Calculated properties

Q: What does GFN1-xTB (tight binding) give for tetragonal As2Ga4PSb [P-42m] (remark: without LO-TO splitting)?
A: The ω_max(Γ) is 281 1/cm.

Q: What does PBEsol give for tetragonal BrPSc2 [P4/mmm] (at 12 GPa) (remark: without LO-TO splitting)?
A: The ω_max(Γ) is 282 1/cm.

Q: What does PBE give for a freestanding sheet of FeSe4Ta (remark: without LO-TO splitting)?
A: The ω_max(Γ) is 307 1/cm.

Q: What does MACE-MPA-0 (machine-learned potential) give for antiperovskite CdCNi3 [Pm-3m] (remark: without LO-TO splitting)?
A: The ω_max(Γ) is 438 1/cm.

Task: estimate the SevenNet-l3i5 (machine-learned potential) result for tetragonal AlLaO4Pb [I4mm] (remark: without LO-TO splitting).
Answer: ω_max(Γ) 604 1/cm

Q: What does GFN1-xTB (tight binding) give for Bi3AsSeTe5 [Cm] (remark: without LO-TO splitting)?
A: The ω_max(Γ) is 199 1/cm.

Task: estimate the PBEsol result for hexagonal N2NbTa [P-6m2] (remark: without LO-TO splitting).
Answer: ω_max(Γ) 618 1/cm

Task: estimate the PET-OMAD-S (machine-learned potential) result for monoclinic In5N6Y [P2/m] (remark: without LO-TO splitting).
Answer: ω_max(Γ) 561 1/cm

Q: What does PET-OMat-S (machine-learned potential) give for trigonal CGe2Pb3 [P3m1] (remark: without LO-TO splitting)?
A: The ω_max(Γ) is 415 1/cm.

Q: What does PBEsol give for a sheet of AlCl3 (-2% biaxial strain in its plane) (remark: without LO-TO splitting)?
A: The ω_max(Γ) is 503 1/cm.

Task: estimate the LDA result for rhombohedral BiSbSeTe2 [R3m] (remark: without LO-TO splitting).
Answer: ω_max(Γ) 171 1/cm

Q: What does r2SCAN give for tetragonal Cd2HgTe3 [I-4m2] (-1.6% biaxial strain in the (001) plane) (remark: without LO-TO splitting)?
A: The ω_max(Γ) is 152 1/cm.

Q: What does LDA give for tetragonal BrCs2I5Sn [I4mm] (remark: without LO-TO splitting)?
A: The ω_max(Γ) is 185 1/cm.

Task: estimate the GFN1-xTB (tight binding) result for cubic bismuth monotelluride [Fm-3m] (+1.5% biaxial strain in the (110) plane) (remark: without LO-TO splitting).
Answer: ω_max(Γ) 158 1/cm
Experiment gives BiTe (P-3m1) a highest zone-centre phonon of 128 cm⁻¹ (film, Raman at room temperature).

Q: What does LDA give for BiSbS3 [R3m] (remark: without LO-TO splitting)?
A: The ω_max(Γ) is 275 1/cm.

Q: What does PET-MAD-S 1.6 (machine-learned potential) give for rhombohedral C10Si8SnZr [R3m] (remark: without LO-TO splitting)?
A: The ω_max(Γ) is 916 1/cm.

Task: estimate the PBEsol result for a freestanding sheet of SeTeW (+2.25% biaxial strain in its plane) (remark: without LO-TO splitting).
Answer: ω_max(Γ) 279 1/cm

Q: What does MACE-MPA-0 (machine-learned potential) give for WO3 [Pm-3m] (+2% uniaxial strain along [001], other dimensions held) (remark: without LO-TO splitting)?
A: The ω_max(Γ) is 565 1/cm.

Task: estimate the PET-OMat-S (machine-learned potential) result for RuIr3Si8 [C2/m] (remark: without LO-TO splitting).
Answer: ω_max(Γ) 364 1/cm

Q: What does PET-OMat-S (machine-learned potential) give for trigonal C2MgTl2 [P-3m1] (remark: without LO-TO splitting)?
A: The ω_max(Γ) is 315 1/cm.

Q: What does PET-OMat-S (machine-learned potential) give for orthorhombic Si4TiVZr2 [Pmm2] (remark: without LO-TO splitting)?
A: The ω_max(Γ) is 380 1/cm.

Q: What does MACE-MPA-0 (machine-learned potential) give for tetragonal Au5Cu3 [I4/mmm] (remark: without LO-TO splitting)?
A: The ω_max(Γ) is 183 1/cm.

Q: What does PBEsol give for tetragonal HgMg2S4Zn [P4mm] (remark: without LO-TO splitting)?
A: The ω_max(Γ) is 301 1/cm.

Task: estimate the GFN1-xTB (tight binding) result for trigonal Ge3SiSn2 [P3m1] (remark: without LO-TO splitting).
Answer: ω_max(Γ) 362 1/cm